KLi6BiO6 (R-3m): calculated and measured properties

Volume: calculated: PET-OMAD-S (machine-learned potential) 10.63 Å³/atom; PBE+D4 11.02 Å³/atom; r²SCAN 10.59 Å³/atom; PBEsol 10.67 Å³/atom; AM05 11.02 Å³/atom; r²SCAN+rVV10 10.6 Å³/atom; PET-OMAD-S+D3(BJ) (machine-learned potential) 10.22 Å³/atom; HSE06 10.53 Å³/atom; MACE-MPA-0 (machine-learned potential) 11.31 Å³/atom; PBE 11.02 Å³/atom | expt.: 10.65 Å³/atom (293 K, diffraction)
Lattice constant c: calculated: r²SCAN 7.284 Å; PBE 7.378 Å | expt.: 7.294 Å (293 K, diffraction)
Lattice constant a: calculated: PBE 8.518 Å; r²SCAN 8.398 Å | expt.: 8.416 Å (293 K, diffraction)